PrAg2Si2 (I4/mmm): theory against experiment

Volume
- experiment: 19.15 Å³/atom (diffraction)
- calculated, r2SCAN: 19.32 Å³/atom
- calculated, CHGNet 0.3.0 (machine-learned potential): 19.68 Å³/atom
- calculated, PET-OMat-S (machine-learned potential): 19.48 Å³/atom
- calculated, PBE: 19.45 Å³/atom

Lattice constant c
- experiment: 10.68 Å (diffraction)
- calculated, PBE: 10.77 Å

Lattice constant a
- experiment: 4.235 Å (diffraction)
- calculated, PBE: 4.25 Å